Calculated properties

crystal; space group; system; measured; method; remark; result
TaNbAsP; #44; (010) surface plane, slab thickness = 10.2 Å; -; PBEsol; -; "mean distance to the nearest neighbour 2.512 Å; distance between the film's outermost nuclei 8.829 Å; shortest distance between two atoms 2.456 Å"
SnSi; #51; -; -; PBEsol; -; calculated band gap 0.00 eV
α-SnSe; #62; 2D slab, layer count 3; SnSe (orthorhombic (GeS-type, Pnma)): ionisation energy = 4.92 eV ((100) face, XPS secondary cut-off); HSE06@PBE; -; ionization energy 4.61 eV
TiO2; Cmmm; V substituting for Ti (site 2 of 2), under +3% of biaxial strain in the (110) plane, 1 in 8; -; LDA; -; substitution energy 2.55 eV
BaSrNb₂O₆; #225; V_Nb× center, 30-site supercell; -; PBEsol; -; "mean outward shift of the defect site's first shell of neighbours 0.143 Å; largest shift of a host atom 0.465 Å"
BaCaMo₂O₈; #82; -; -; PBEsol; doubtful; formation energy -2.56 eV/atom
tetrataenite (NiFe); -; (101) surface plane, slab thickness = 12.3 Å; -; PBE; -; net magnetic moment 1.66 μB/atom
AlSi₅Ge₆; #156; short dopant–dopant distance; -; PBE; doubtful; interaction energy of the pair (negative for attraction) 0.312 eV
fluorite-type PtAl2; Fm-3m; (110) surface, 10.4 Å film; bulk PtAl2 (Fm-3m): band gap = 0 eV (a metal, no gap); r²SCAN; -; calculated band gap 0.00 eV
GaAlAs₂; #31; (100) surface plane, slab thickness = 12.2 Å; -; PET-MAD-S 1.6 (machine-learned potential); -; surface energy 0.76 J/m2
B4 MgO; -; Oᵢ× center, 36-site supercell; -; PBEsol; -; largest shift of a host atom 0.772 Å
BaHCl; #129; V_Cl× center, 24-atom host supercell, chemical potentials taken from the elemental phases; -; PBEsol; -; formation energy 4.38 eV